Simulation summary

Within MACE-MPA-0 (machine-learned potential), Ni2Co2RuSi10 in R3m is found to have a compression modulus of 171 GPa. Ni3N in P6322 (-3% uniaxial strain along [11-20], other dimensions held) was studied in r2SCAN meta-GGA, where its mean NN distance equals 1.848 Å, its minimum first-shell coordination distance d_min of Ni equals 1.844 Å and its distance from nickel to the furthest atom in its first coordination sphere equals 1.860 Å. Ga3AlMg4Ba4 in I4mm (uniaxial [110] strain of +0.75%) was studied in PET-OMat-S (machine-learned potential), where its strain energy equals 0.227 meV/atom and its uniaxial stress (+ tensile, − compressive) equals 0.308 GPa. nickeline (nickel arsenide) was studied in DFT-LDA, where its DOS within ~0.2 eV of EF equals 0.551 states/eV per atom and its avg. Fermi velocity vF equals 5.533 10⁵ m/s. beta-GaS in P63/mmc (at 1 GPa) was studied in DD-PBE0, where its calculated band gap equals 2.45 eV. Experimentally, GaS (beta polytype, hexagonal, P63/mmc) at ambient pressure has a band gap of 2.59 eV (77 K). SrWF6 in Fm-3m was studied in DFT-LDA, where its DOS within ~0.2 eV of EF equals 1.877 states/eV per atom. Pd5YSe in P4/mmm (uniaxial [001] strain of +3%) was studied in r2SCAN meta-GGA, where its average strain perpendicular to the loading direction equals -1.122 %. CoMoTi in Imm2 was studied in r2SCAN meta-GGA, where its aggregate shear-wave velocity VS equals 2.836 km/s and its Debye temperature from elastic wave velocities equals 395.5 K. Ga4InPAs4 in R3m (at 4 GPa) was studied in HSE06 hybrid DFT, where its calculated band gap equals 1.22 eV. Within r2SCAN meta-GGA, Pb2ZnMg3S4Se2 in P1 (ε_biax = -1.5% in the (001) plane) is found to have a directionally averaged hole effective mass (harmonic mean) of 1.326 m_e, a strain energy of 1.925 meV/atom and a direction-averaged in-plane stress σip (positive for tension) of -0.731 GPa. Within r2SCAN meta-GGA, MgCdRh8Zn4Sn2 in I4/mmm (on the lattice of MgCdRh8Zn4Ge2) is found to have a compression modulus of 229 GPa. AgCo2S4 in Fd-3m (at 2.5 GPa) was studied in MS1, where its DOS within ~0.4 eV of EF equals 0.406 states/eV per atom. Within HSE06 hybrid DFT, Pd3Sb4 in C2/m (at 7.5 GPa) is found to have a DOS within ~0.2 eV of EF of 0.334 states/eV per atom. Ag5LaS4 in C2/m was studied in DFT (PBEsol), where its atomic volume equals 21.0 Å³/atom. Within revPBE0, Ag2FeCuP2O8 in P-4 (+1.5% uniaxial strain along [001]) (remark: doubtful: it relaxed to a cell whose proportions differ from the given one's by over 8%) is found to have an atomic volume of 14.6 Å³/atom. Within r2SCAN+rVV10, SnSi9C2 in P3m1 is found to have an atomic volume of 18.8 Å³/atom. Within r2SCAN+rVV10, Sn3Zn6In2Sr4Ge5 in Fmm2 (ε_biax = -1.5% in the (001) plane) (remark: doubtful) is found to have a DOS within ~0.4 eV of EF of 0.161 states/eV per atom. Within DFT (PBEsol), copper aluminum diselenide in Pmn2_1 is found to have a Debye temperature from elastic wave velocities of 279.6 K. C10H6Cl2N2S2 in P-1 (at 2 GPa) was studied in r2SCAN+D3(BJ), where its atomic volume equals 11.1 Å³/atom. In experiments on C10H6Cl2N2S2 (P-1) at ambient pressure, the volume is 12.72 Å³/atom (153 K, diffraction). Within PET-OMat-S (machine-learned potential), zirconium dialuminide in P6_222 is found to have an atomic volume of 19.2 Å³/atom. Within PET-OMat-S (machine-learned potential), Co8NiPd in P3m1 is found to have a G_VRH of 89.01 GPa, a VRH Young's modulus of 226.3 GPa, an elastic modulus C11 of 300.2 GPa, an elastic modulus C12 of 116.6 GPa, an elastic modulus C13 of 82.27 GPa and an elastic modulus C33 of 319.7 GPa. KS3 in C2 was studied in MACE-MPA-0+D3(BJ) (machine-learned potential), where its atomic volume equals 28.0 Å³/atom. Al3Ga4As7 in P1 was studied in DFT (PBEsol), where its frequency of the lowest Γ-point optical mode (negative values denote imaginary frequencies) equals 75.34 cm-1. bcc iron in Im-3m (up-up-down spin configuration) was studied in WC, where its DOS within ~0.4 eV of EF equals 1.264 states/eV per atom, its spin polarization ratio near the Fermi energy equals 10.75 %, its highest spin moment of any atom equals 1.992 μ_B and its energy relative to the FM-initialized state equals 113.9 meV per Fe atom. Measurements on Fe (Im-3m) find an ordered moment of 2.18 μB (for Fe, net of 3d and 4s parts, neutron diffraction). Ni5Cu5Co2 in C2/m was studied in EAM (force field), where its atomic volume equals 11.3 Å³/atom. AgRb5O2Te in P4/mmm (using the Cs5AgO2Te cell parameters) was studied in r2SCAN meta-GGA, where its compression modulus equals 10 GPa. LuCsO2 in R-3m was studied in DFT (PBEsol) (remark: without LO-TO splitting), where its highest optical phonon frequency at Γ equals 475 cm-1. NiMo2Si2 in C2/m was studied in PET-OMat-S (machine-learned potential), where its G_VRH equals 73.04 GPa, its VRH Young's modulus equals 196.7 GPa, its Hill-averaged Poisson ratio equals 0.347, its longitudinal wave speed cL in a polycrystal equals 6.412 km/s, its aggregate shear-wave velocity VS equals 3.106 km/s and its Debye temperature from elastic wave velocities equals 436.9 K. AlGaIn2P4 in R3m (ε_biax = +0.8% in the (0001) plane) was studied in DFT (PBEsol), where its calculated band gap equals 0.77 eV. When unstrained Al0.25Ga0.25In0.5P (alloy, F-43m) is measured, the band gap is 2.25 eV (disordered alloy, at direct-indirect crossover composition). Ti2WZr2C5 in R-3m (at 12 GPa) was studied in r2SCAN meta-GGA, where its relative change in volume ΔV/V0 equals -4.037 %. NaIF6 in R-3m was studied in r2SCAN meta-GGA, where its heat of formation equals -1.88 eV atom⁻¹. AlB2N2P in P3m1 was studied in EV93, where its calculated direct gap Eg,dir equals 0.982 eV.